Formula & Symmetry & System & Functional & Remark & net magnetization [Bohr magnetons per atom] & lab value \\
\hline
VSe$_2$ & P6$_3$/mmc & on the lattice of VS2 & r²SCAN+D3(BJ)+SOC & - & 0.31 & - \\
VFeF$_6$ & R$\bar{3}$ & +2% biaxial strain in the (0001) plane & HSE12 & - & 0.38 & - \\
MoZr$_2$Se$_3$Te$_3$ & Cm & - & HSE06 & not the ground state & 0.26 & - \\
2H-VTe$_2$ & - & - & BEEF-vdW & - & 0.33 & - \\
LaCo$_3$Pd$_2$ & Cmmm & -2% uniaxial strain along [010] & r²SCAN+rVV10 & - & 0.85 & - \\
MnAg$_3$S$_4$ & I$\bar{4}$2m & - & LDA & - & 0.23 & - \\
Sc$_2$Mn$_3$Ir & R$\bar{3}$m & - & HSE06 & doubtful: it relaxed to a cell whose proportions differ from the given one's by over 8% & 1.85 & - \\
MnCo3Ga4 & P4/mmm & - & r²SCAN & doubtful: the cells may be in different spin or electronic states, so their differences needn't come from the stated change & 0.48 & - \\
Cs$_4$IrO$_4$ & C2/m & - & optB86b-vdW & - & 0.34 & - \\
CaNiC & P4$_2$/mmc & on the lattice of CaNiN & WC & - & 0.00 & - \\
W$_3$Pt$_6$Co$_2$Cu & Cmmm & - & optB88-vdW & - & 0.36 & - \\
MnCo2Ge & Fm-3m & - & LAK & - & 1.27 & saturation moment per atom = 1.28 μB \\
ilmenite-type MnSnO$_3$ & R$\bar{3}$ & - & r²SCAN+rVV10 & not the ground state & 1.00 & - \\
HfVPtS$_6$ & P3m1 & on the lattice of HfNbPtS6 & OFR2 & - & 0.11 & - \\
NiPt & R$\bar{3}$m & - & rev-vdW-DF2 & - & 0.47 & Ni0.5Pt0.5 (alloy, Fm-3m): saturation moment per atom = 0.22 μB (average moment per atom) \\
CoNi$_3$Pd$_2$ & P2/m & - & HISS & doubtful: the cell isn't fully relaxed & 1.01 & - \\
TiMnAl$_2$ & P4/mmm & - & PBEsol+SOC & - & 0.60 & - \\
VSi$_5$C$_6$ & P3m1 & - & vdW-DF-cx & - & 0.06 & - \\
Sc$_2$NbVSi$_2$ & P$\bar{4}$m2 & - & HSE03 & doubtful & 0.28 & - \\
GdHBr2 & P63/mmc & - & rVV10 & - & 1.75 & - \\
FePt$_2$Ni & P4/mmm & -0.75% uniaxial strain along [001] & r²SCAN+rVV10 & - & 1.29 & - \\
Pt$_3$Ni$_2$Au & P4/mmm & at 10 GPa & PBEsol+SOC & - & 0.27 & - \\
CrIr3 & Pm-3m & +1.5% biaxial strain in the (110) plane & LDA (VWN) & - & 0.29 & - \\
cubic perovskite BaFeO$_3$ & - & -1.2% biaxial strain in the (111) plane & LAK & - & 0.80 & unstrained BaFeO3 (cubic perovskite, Pm-3m): saturation moment per atom = 0.7 μB (powder, in a saturating field, magnetisation) \\